formula	space group	system	theory	result	experiment
Sn3PbC2Ge2	R3m	-	DFT-PBEsol	ρ 7.026 g/cm3; nearest-neighbor distance averaged over all atoms 2.333 Å; a-axis length 3.490 Å; lattice parameter c 49.24 Å; mean nearest-neighbor distance d<sub>NN</sub>(Pb) 2.465 Å; mean nearest-neighbor distance d<sub>NN</sub>(Sn) 2.148 Å	-
MoSeTe	P2<sub>1</sub>/m, No. 11	2D sheet, 2 layers thick	PBE+D3(BJ)	cleaving energy 0.50 J/m²	-
CdSiO<sub>3</sub>	Cm, No. 8	-	DFT-PBEsol	cell volume per atom 11.0 Å3/atom	CdSiO3 (P21/c): volume = 12.62 Å³/atom (293 K, diffraction)
berndtite (SnS<sub>2</sub>)	P-3m1, No. 164	2D sheet, layer count 1	TPSS	conduction band minimum below the vacuum level 5.15 eV	SnS2 (P-3m1): electron affinity = 4.16 eV (single crystal, 300 K, slight surface contamination, possible band bending, XPS and IPES)